Calculated properties

* β-trisilicon tetranitride, (0001) in-plane biaxial strain of +2%, no out-of-plane cell relaxation: PBE+D3 computed band-gap energy 4.25 eV; vs expt.: unstrained Si3N4 (amorphous): band gap 5.0 eV (298 K)
* MgZn2O3 (P63mc), at 12 GPa: HSE06@PBE computed band-gap energy 3.42 eV; vs expt.: MgZn2O3 (alloy, P63mc): band gap 3.99 eV (film, optical transmission)
* PbPS3, sheet: HSE06@PBE computed band-gap energy 2.87 eV
* CdMnTe2 (cadmium manganese telluride) (Cm), -0.75% biaxial strain parallel to (001): PBEsol0 (remark: doubtful: the step to a band edge, which was taken from another method's bands, may not hold here) computed band-gap energy 2.83 eV; vs expt.: unstrained CdMnTe2 (alloy, F-43m): band gap 2.2 eV (293 K, optical absorption edge)
* Al3B5N8 (Pm), under 1 GPa: PBE+D3(BJ) computed band-gap energy 1.29 eV
* scandium orthoaluminate (C2/m): RPBE computed band-gap energy 4.01 eV
* Heusler GaMnCo2 (Fm-3m): GGA-PBEsol computed band-gap energy 0.00 eV; vs expt.: band gap 0 eV (L2_1 full Heusler, metallic, no gap)
* Ge2SiC (Pmm2), at 2.5 GPa: PW91 computed band-gap energy 0.00 eV